Task: estimate the r²SCAN+rVV10 result for tetragonal HfPt₂ in No. 139.
Answer: ΔH_f -1.10 eV/atom

Q: What does EV93 give for tetragonal LuGaH₄F₂ in No. 139 (remark: doubtful)?
A: The hole effective mass m_h* harmonically averaged over directions is 0.560 m_e.

Q: What does PBEsol+DMFT give for trigonal VMo₂Se₆ in No. 162?
A: The largest paramagnetic-state d-shell local moment at long times is 0.285 Bohr magnetons, the largest unscreened (instantaneous) d-shell local moment is 1.890 Bohr magnetons and the quasiparticle mass enhancement is 1.228.

Task: estimate the DFT-HSE06 result for Fe2NiIrGe8 in Immm.
Answer: magnetic moment 0.15 μB per atom

Q: What does SOGGA11 give for orthorhombic Pb₃O₄ (lead(II,IV) oxide) in No. 55 (-0.5% uniaxial strain along [100])?
A: The effective mass of electrons is 0.56 m_e.

Q: What does DFT-PBEsol give for Ga8N3As4Sb in P3m1?
A: The average volume per atom is 18.9 Å³/atom.

Task: estimate the rev-vdW-DF2 result for rhombohedral ordered In₀.₅Al₀.₅Sb in No. 160 (-1% biaxial strain in the (0001) plane) (remark: without LO-TO splitting).
Answer: highest Γ-point phonon frequency 300 1/cm

Q: What does DFT-r2SCAN give for cinnabar cadmium telluride in No. 152 (+3% shear strain between [11-20] and [1-100])?
A: The calculated bandgap energy is 0.57 eV.
When unstrained CdTe (phase not stated) is measured, the band gap is 1.5 eV (bulk crystal).

Q: What does r²SCAN+SOC give for orthorhombic Co₂O in No. 58?
A: The near-Fermi-level density of states (DOS, window half-width ≈ 0.4 eV) is 0.891 states/eV per atom, the largest local spin magnetic moment μ_spin is 2.027 Bohr magnetons and the maximum on-site orbital magnetic moment (absolute value) is 0.084 Bohr magnetons.

Task: estimate the DFT-r2SCAN result for TaVIr2 in I4mm.
Answer: D_calc 17.24 g/cm3, average nearest-neighbour interatomic distance 2.692 Å, cell parameter a 5.635 Å and lattice constant c 14.96 Å

Q: What does r²SCAN+SOC give for Ru3Ga2B2 in Cmmm (on the lattice of Ru3Al2B2)?
A: The calculated bandgap energy is 0.00 eV.

Q: What does r²SCAN+rVV10 give for Bi2Te3-type In2Te3 in R-3m?
A: The average volume per atom is 30.8 Å³/atom.
In experiments on In2Te3 (F-43m), the volume is 35.18 Å³/atom (diffraction).